DFT results

| compound | space group | system | method | remark | result | experiment |
|---|---|---|---|---|---|---|
| AlAsGa3P3 | Cm, no. 8 | +1.5% (010) biaxial strain | MACE-MPA-0 (machine-learned potential) | - | strain energy 4.811 meV per atom; mean biaxial stress (tension positive) 2.363 GPa | - |
| BaO6SnSrTi | P4/nmm, no. 129 | - | DFT (PBE) | - | E_f -2.65 eV per atom | - |
| CdZn2SeTe2 | Cm | +2.4% biaxial strain in the (010) plane | r2SCAN meta-GGA | - | hole eff. mass (directional harmonic avg.) 0.231 m₀; strain energy 9.495 meV per atom; mean biaxial stress (tension positive) 2.186 GPa | - |
| Ga3AlP4 | Amm2 | at 1.5 GPa | DFT-LDA | - | atomic volume 19.8 Å^3/atom | - |
| ordered Ta0.25Nb0.75N | R-3m, no. 166 | under 3 GPa | MACE-MPA-0 (machine-learned potential) | - | atomic volume 10.9 Å^3/atom | - |
| AsP2Sb | P1, no. 1 | - | DFT-LDA | - | frequency of the lowest Γ-point optical mode (negative values denote imaginary frequencies) 88.11 1/cm | - |
| CHfNTi | P4/mmm, no. 123 | ε_[001] = -1.6%, uniaxial | r2SCAN meta-GGA | - | atomic volume 11.0 Å^3/atom | - |
| Co2RuSi6 | Immm, no. 71 | under 2.5 GPa | DFT (PBEsol) | - | lattice constant a 3.762 angstrom; cell parameter along the b axis 5.575 angstrom; cell parameter along the c axis 11.22 angstrom; D_calc 5.470 g/cm3; nearest-neighbor distance averaged over all atoms 2.309 angstrom; minimum distance from Ru to its nearest neighbors 2.418 angstrom | - |
| Ga2Te3 | - | sheet | DFT (PBEsol) | - | nearest-neighbor distance averaged over all atoms 2.750 angstrom; height difference Δz between the highest and lowest atoms 6.676 angstrom; lattice constant a 3.943 angstrom; average of the 6 shortest interatomic distances from the Ga site 2.828 angstrom | - |
| F4KMnNa | I4mm, no. 107 | - | PBE+U | - | largest on-site spin moment 4.694 Bohr magnetons | - |
| Cl3Mg2PSn | P4/mmm, no. 123 | - | PET-MAD-S 1.6 (machine-learned potential) | - | frequency of the lowest Γ-point optical mode (negative values denote imaginary frequencies) 49.59 1/cm | - |
| ordered Zr0.5Ti0.5O2 | Cm, no. 8 | - | DFT (PBEsol) | - | m_e* 1.89 m₀ | - |
| O6Si2Ti | C2, no. 5 | -1% (001) biaxial strain | GLLB-SC | - | hole eff. mass (directional harmonic avg.) 3.420 m₀ | - |
| karelianite (O3V2) | - | under 15 GPa | DFT (PBEsol) | - | atomic volume 8.9 Å^3/atom | O3V2 (R-3c) at ambient pressure: volume = 9.86 Å³/atom (diffraction) |
| Ag3Pd3Sn2 | Pm, no. 6 | at the lattice parameters of Ni3Ag3Sn2 | DFT (PBE) | - | density of states N(E) averaged over approximately E_F ± 0.2 eV 0.404 states/eV per atom | - |
| AsGeSe | - | nanosheet, biaxial in-plane strain ε = +2% | DFT (PBEsol) | - | frequency of the lowest Γ-point optical mode (negative values denote imaginary frequencies) 24.35 1/cm | - |
| TiMoN2 | P-3m1 | - | DFT-LDA | doubtful | Fermi-surface average of v_F 3.474 10⁵ m/s | - |
| mullite-type Al2Bi2Ga2O9 | - | - | PBE+D3(BJ) | - | calculated smallest direct gap 2.639 eV | - |
| AlH3 | R-3c, no. 167 | -1.6% (0001) biaxial strain | DFT (PBEsol) | - | frequency of the lowest Γ-point optical mode (negative values denote imaginary frequencies) 282.2 1/cm | - |
| Co2AlO4 | Fd-3m | - | DFT (PBEsol) | - | D_calc 5.119 g/cm3; nearest-neighbor distance averaged over all atoms 1.853 angstrom; lattice constant a 8.153 angstrom; average of the 6 shortest interatomic distances from the Co site 2.028 angstrom | - |
| BrI2PbTl | P4/mmm, no. 123 | - | DFT (PBE) | - | atomic volume 47.8 Å^3/atom | - |
| Sb2O5 | P21/c | - | DFT (PBEsol) | doubtful: this method may have relaxed the cell to another structure than the given one | m_e* 0.20 m₀ | - |
| cubic BaO3Ti | - | ε_[111] = -2.4%, uniaxial | HSE03 | - | calculated smallest direct gap 2.847 eV | unstrained BaO3Ti (Pm-3m): band gap = 3.41 eV (thermal gap from high-temperature equilibrium conductivity (above 600 C), conductivity minimum vs PO2) |
| Al3C3Sc | P-6m2, no. 187 | - | r2SCAN meta-GGA | - | density of states N(E) averaged over approximately E_F ± 0.2 eV 0.488 states/eV per atom | - |